Calculated properties

PET-MAD-S 1.6+D3(BJ) (machine-learned potential) predicts that scandium(III) selenide (P-3m1) has a min. optical phonon freq. at Γ (imag. as negative) of 63.70 cm⁻¹. r²SCAN gives ordered Ga0.125Al0.875P (P3m1) a cell volume per atom of 21 Å^3/atom. MACE-MPA-0 (machine-learned potential) gives antiperovskite tetramanganese nitride (under 3 GPa pressure) a cell volume per atom of 10 Å^3/atom. In the lab, Mn4N (Pm-3m) at ambient pressure shows a volume of 11.57 Å³/atom (diffraction). HISS predicts that Ag3BiS4 (I-42m) (remark: doubtful) has a computed E_g^dir of 0.809 eV. r²SCAN gives Co6RhPd3 (Amm2) (remark: doubtful: it includes the strain energy of another functional's geometry) an alloy formation enthalpy from the I4/mmm parent compounds Rh2Co3 and Pd2Co3 of 8.874 meV/atom. PBEsol+DMFT gives NbInTlLiTe4 (I222) a maximum long-time d-shell magnetic moment in the paramagnetic phase of 0.056 μ_B and a largest instantaneous d-shell magnetic moment of 1.722 μ_B. AM05 predicts that Zn2Fe2Ge (P-3m1) has a D(E) averaged from about 0.2 eV below to about 0.2 eV above E_F of 0.594 states/eV per atom, a spin polarization near E_F of -17.70 % and a largest atomic spin magnetic moment of 2.045 μ_B. rMS-RPBEl predicts that AlIn2Y3 (P4/mmm) has a D(E) averaged from about 0.2 eV below to about 0.2 eV above E_F of 0.529 states/eV per atom. r²SCAN gives NH4Cl (P-43m) a cell parameter a of 3.831 Å, a mass density of 1.580 g/cm3, an average nearest-neighbour interatomic distance of 1.241 Å and a Cl–neighbour distance averaged over the 4 closest atoms of 2.286 Å. In the lab, NH4Cl (sal ammoniac, Pm-3m) shows a density of 1.53 g/cm³. optB88-vdW predicts that SnGeSSe (Pmmn) has a cell volume per atom of 26 Å^3/atom. HSE06+D3(BJ) predicts that NSe2O (P-1) (under 2 GPa pressure) has a min. optical phonon freq. at Γ (imag. as negative) of 44.14 cm⁻¹. HSE06 predicts that Sn2Ir2Zn (P-3m1) has a bulk modulus K of 163 GPa. r²SCAN+D3(BJ)-ATM gives Ba2HfPtO6 (Fm-3m) a cell volume per atom of 14 Å^3/atom. r²SCAN predicts that Rb4HCl2Br (P2/m) (under uniaxial strain of +0.5% in the [100] direction) (remark: without LO-TO splitting) has a maximum zone-center phonon frequency (no LO-TO splitting) of 446 cm⁻¹. AM05 gives CuScY (I4mm) (at the lattice parameters of YScAg) a D(E) averaged from about 0.2 eV below to about 0.2 eV above E_F of 1.425 states/eV per atom, a mean magnitude of the group velocity on the Fermi surface of 1.705 10⁵ m/s and a largest atomic spin magnetic moment of 0.000 μ_B. r²SCAN+D3(BJ) gives CaN2Cl2 (C2/m) a min. optical phonon freq. at Γ (imag. as negative) of 34.68 cm⁻¹. PET-OMAD-S (machine-learned potential) gives BaCaMgAu2 (I-4m2) an elastic stiffness c44 of 13.38 GPa, a Poisson's ratio (Hill) of 0.350, a longitudinal acoustic velocity (polycrystalline average) of 2.898 km s⁻¹, a transverse sound velocity v_t of the polycrystalline aggregate of 1.394 km s⁻¹ and a Debye temperature from elastic constants of 155.2 K. PBEsol predicts that SrMgAu2Sn2 (P-3m1) (on the lattice of SrMgAu2Ga2) has a computed bandgap energy of 0.0 eV. LDA gives ZnAuSr2 (Amm2) a D(E) averaged from about 0.2 eV below to about 0.2 eV above E_F of 0.610 states/eV per atom and a mean magnitude of the group velocity on the Fermi surface of 4.367 10⁵ m/s. PBEsol+DMFT gives PbVO2 (R-3m) a maximum long-time d-shell magnetic moment in the paramagnetic phase of 1.948 μ_B and a largest instantaneous d-shell magnetic moment of 2.158 μ_B. PBEsol predicts that Cd2ZnS2Te (I-4m2) has a min. optical phonon freq. at Γ (imag. as negative) of 33.63 cm⁻¹. PBEsol gives Sc3Sb2Se (Immm) (under uniaxial strain of -1.2% in the [100] direction) (remark: without LO-TO splitting) a maximum zone-center phonon frequency (no LO-TO splitting) of 249 cm⁻¹. SevenNet-l3i5 (machine-learned potential) predicts that CaSrCl2Br2 (P-1) has a shear modulus (VRH average) of 9.05 GPa, a VRH-averaged elastic modulus E of 23.46 GPa, a highest phonon frequency at q = 0 for the cell used in the calculation of 210.2 cm⁻¹, an alloy formation enthalpy from the P21/m parent compounds SrClBr and CaClBr of 3.323 meV/atom, a Poisson's ratio (Hill) of 0.296 and a longitudinal acoustic velocity (polycrystalline average) of 3.167 km s⁻¹. MACE-MPA-0 (machine-learned potential) predicts that AlCa3AsO3 (P6_3/mmc) has a cell volume per atom of 20 Å^3/atom. LDA predicts that Al3Ga3P2Sb4 (P3m1) (remark: doubtful: it includes the strain energy of another functional's geometry) has an E_f of -0.2 eV/atom. HSE06 predicts that CdAg2GeS4 (I-42m) (under uniaxial strain of +1% in the [100] direction) (remark: without LO-TO splitting) has a maximum zone-center phonon frequency (no LO-TO splitting) of 379 cm⁻¹. r²SCAN+D4 gives SrHOI (P6_3mc) (under 1.5 GPa pressure) a computed bandgap energy of 4.3 eV. r²SCAN gives GaAlCdSe3Te (P1) (-1.5% (100) biaxial strain) a maximum first-shell bond length around gallium of 2.605 Å and an out-of-plane strain normal to (100) of 1.243 %. PET-MAD-S 1.6 (machine-learned potential) gives Si2GeSn (R3m) (+2.4% biaxial strain in the (0001) plane) an energy relative to the unstrained structure of 11.79 meV/atom and a half-trace of the in-plane stress tensor (compression negative) of 3.150 GPa. PBEsol gives lithium hexahydridoplatinate(IV) (Fm-3m) (+3.6% (001) biaxial strain) a computed E_g^dir of 4.184 eV. PBEsol predicts that aluminum monoxycarbide (R-3m) (+0.75% (10-10) biaxial strain) has a cell volume per atom of 10 Å^3/atom. r²SCAN gives AgGdO (P4/nmm) a D(E) averaged from about 0.2 eV below to about 0.2 eV above E_F of 0.102 states/eV per atom, a spin polarization near E_F of -0.80 %, a shear modulus (VRH average) of 29.35 GPa, a VRH-averaged elastic modulus E of 77.67 GPa, an elastic stiffness c11 of 131.4 GPa and an elastic stiffness c12 of 61.66 GPa.